## HfN5Nb4 (I4/mmm), under 3 GPa pressure
PET-OMAD-S (machine-learned potential) results
atomic volume: 10.6 A^3/atom

## α-Cl2Mg (R-3m), under 2 GPa pressure
LDA results
atomic volume: 19.6 A^3/atom
observed: Cl2Mg (R-3m) at ambient pressure: volume 21.88 Å³/atom (diffraction)

## gray tin (Sn)
revPBE results
atomic volume: 37.4 A^3/atom
observed: volume 34.19 Å³/atom (diffraction)

## rocksalt GeSe (Fm-3m)
PBEsol results
atomic volume: 21.5 A^3/atom
observed: GeSe (Pnma): volume 22.91 Å³/atom (diffraction)

## PdSi (P2_13)
PET-OMAD-S (machine-learned potential) results
atomic volume: 13.9 A^3/atom
observed: PdSi (Pnma): volume 14.51 Å³/atom (diffraction)

## Ge4SSe7 (C2)
LDA results
atomic volume: 24.8 A^3/atom

## CoGePt3Si3 (Pm), uniaxial [100] strain of +0.75%
PET-OMat-S (machine-learned potential) results
atomic volume: 14.8 A^3/atom

## Al5As6Ga (Cm), uniaxial [100] strain of -2%
PBE results
atomic volume: 23.4 A^3/atom

## STaTe (R3m)
r2SCAN+rVV10 results
atomic volume: 23.2 A^3/atom

## Al3Pt (Cmmm)
EAM (force field) results
remark: doubtful: it relaxed to a cell whose proportions differ from the given one's by over 8%
atomic volume: 15.4 A^3/atom

## HgZnAl6 (P4/mmm), -1.2% biaxial strain in the (110) plane
PBEsol results
atomic volume: 16.6 A^3/atom

## Al3GaN4 (R-3m)
MACE-MPA-0 (machine-learned potential) results
atomic volume: 8.7 A^3/atom

## Al3AsSb2 (Imm2)
PET-OMAD-S (machine-learned potential) results
atomic volume: 26.9 A^3/atom

## Co2FN (P-4m2)
PET-MAD-S 1.6 (machine-learned potential) results
atomic volume: 9.8 A^3/atom

## MnAuCoNi5 (Pmmm)
SevenNet-0 (machine-learned potential) results
atomic volume: 11.8 A^3/atom

## Na3Sb (Pmm2)
PBEsol results
atomic volume: 27.8 A^3/atom
observed: Na3Sb (P63/mmc): volume 29.48 Å³/atom (diffraction)

## ErFe6Ge6 (P6/mmm)
PBE results
atomic volume: 14.0 A^3/atom

## W3Mo5N8 (Cm), -1% biaxial strain in the (001) plane
PET-MAD-S 1.6 (machine-learned potential) results
atomic volume: 10.0 A^3/atom

## Ag2CuGe (P3m1), under 5 GPa pressure
PET-MAD-S 1.6 (machine-learned potential) results
atomic volume: 15.3 A^3/atom

## C3NbTaW (P3m1)
PBE results
atomic volume: 11.0 A^3/atom

## Cs2LiBiBr6 (Fm-3m), -1% uniaxial strain along [111]
PBE+D3 results
atomic volume: 35.4 A^3/atom

## CrN2Nb (P4/mmm), uniaxial [001] strain of -0.8%
PBEsol results
atomic volume: 9.6 A^3/atom

## zincblende InN
GFN1-xTB (tight binding) results
atomic volume: 17.4 A^3/atom
observed: InN (P63mc): volume 15.39 Å³/atom (diffraction)

## Al2As6Ga5Sb (R3m), under 8 GPa pressure
PBEsol results
atomic volume: 21.4 A^3/atom